Calculated properties

cubic perovskite barium lead oxide
functional: MACE-MPA-0 (machine-learned potential)
mean atomic volume: 16.5 A^3/atom
measured: BaPbO3 (C2/m): volume 15.47 Å³/atom (diffraction)